1. 1T-Sc2CCl2: r2SCAN+rVV10 volume 18.0 Å³/atom
2. Tm3Ni2In4 [P-62m]: r2SCAN density ρ 9.40 g cm⁻³, decomposition energy ΔEd (compound minus competing phases) 118 meV per atom, density of states at the Fermi energy 0.32 per eV per atom
3. inverse perovskite Sc3InN: PBE formation energy from the elements -1.12 eV atom⁻¹
4. Be3Ga7AlI16 [No. 1]: r2SCAN+rVV10 density ρ 4.48 g cm⁻³, decomposition energy ΔEd (compound minus competing phases) 58 meV per atom
5. LaThAl3 [No. 63]: r2SCAN volume 26.2 Å³/atom
6. bismuth chloride (BiCl3) [No. 63]: r2SCAN+rVV10 calculated minimum direct band gap 3.19 eV
7. V3Pt [No. 123]: PBE volume 13.9 Å³/atom [lab value: V3Pt (Pm-3n): volume = 13.89 Å³/atom (diffraction)]
8. LiGaGeO4 [No. 91]: r2SCAN+rVV10 volume 9.4 Å³/atom [lab value: LiGaGeO4 (R-3): volume = 12.41 Å³/atom (diffraction)]
9. AlVMoO7 [P-1]: NEVPT2 Cr³⁺ ⁴T2 band energy 2.14 eV, energy of the ⁴T1(F) ligand-field band of trivalent chromium 3.18 eV
10. cubic potassium antimonide, interstitial hydrogen atom: the study of a defect (r2SCAN+rVV10, against HSE06's band edges) defect formation energy at mid-gap under the most favorable growth conditions 1.06 eV
11. PdGa4 [No. 229]: r2SCAN volume 19.4 Å³/atom
12. K2Zn2O3 [No. 14]: r2SCAN net spin moment 0.00 μB/atom
13. Al2TeSe2 [Cmc21]: r2SCAN+rVV10 formation energy from the elements -0.81 eV atom⁻¹
14. (10-12)-oriented ordered Hf0.5Zr0.5O surface [No. 174]: r2SCAN surface energy γ 1.67 J m-2
15. (11-20)-oriented YHTe surface [No. 187]: r2SCAN+rVV10 ionization potential (IP) 5.13 eV
16. Rh3Ge/Rh(111) at −2% strain, 285 °C: RPBE harmonic vibrations atop CO C-O stretch 2032 cm⁻¹
17. CsVTeO6 [No. 143]: r2SCAN+U net spin moment 0.00 μB/atom
18. LuSbO4 [I-4m2]: r2SCAN+rVV10 density ρ 7.02 g cm⁻³, decomposition energy ΔEd (compound minus competing phases) 117 meV per atom, E_coh 5.69 eV atom⁻¹
19. (310)-oriented La4In surface [No. 87]: r2SCAN+rVV10 surface energy γ 0.97 J m-2
20. (001)-oriented Ti4N5 surface [No. 87]: r2SCAN Ead (intact H2, r2SCAN) -0.09 eV
21. BaScCu4 [No. 191]: PBE net spin moment 0.00 μB/atom
22. ZnTe, doped with 10^17.25 cm⁻³ Cu, grown at 800 °C with anion share 0.85: r2SCAN log10 of the hole concentration in cm⁻³ 18.71, log₁₀ solid solubility (cm⁻³) 20.51, chemical-potential supersaturation -1.12 eV
23. Th2COF2 [No. 10]: r2SCAN+rVV10 density ρ 9.24 g cm⁻³, decomposition energy ΔEd (compound minus competing phases) -28 meV per atom, E_coh 7.30 eV atom⁻¹
24. CdSb2O6 [No. 162]: r2SCAN donor level depth EC − ED (hydrogenic model) 44.82 meV, effective donor Bohr radius aD 16.0 angstrom, effective static dielectric constant seen by a point charge 10.1